Computed values

Q: What does GGA-PBEsol give for CaNi2P2 in I4/mmm?
A: The cell volume per atom is 13.8 Å3/atom.

Q: What does SevenNet-0 (machine-learned potential) give for SnZnO2 in I-42d?
A: The cell volume per atom is 16.0 Å3/atom.

Task: estimate the PET-OMAD-S (machine-learned potential) result for ZrIn3N4 in Pm-3m.
Answer: cell volume per atom 12.6 Å3/atom

Task: estimate the GGA-PBEsol result for YTaS4 in P2/c.
Answer: cell volume per atom 21.1 Å3/atom

Q: What does GGA-PBEsol give for Be2C in Fm-3m (-1.5% biaxial strain in the (001) plane)?
A: The cell volume per atom is 6.5 Å3/atom.
Experimentally, unstrained Be2C (Fm-3m) has a volume of 6.77 Å³/atom (diffraction).

Task: estimate the LDA result for CaPd2Si2 in I4/mmm.
Answer: cell volume per atom 16.7 Å3/atom

Task: estimate the PET-OMAD-S (machine-learned potential) result for delta-AuSn in P6_3/mmc.
Answer: cell volume per atom 22.5 Å3/atom
Experiment gives it a volume of 22.35 Å³/atom (diffraction).

Task: estimate the GGA-PBE result for rocksalt lithium chloride (at 5 GPa).
Answer: cell volume per atom 15.1 Å3/atom
Experimentally, LiCl (Fm-3m) at ambient pressure has a volume of 17.00 Å³/atom (diffraction).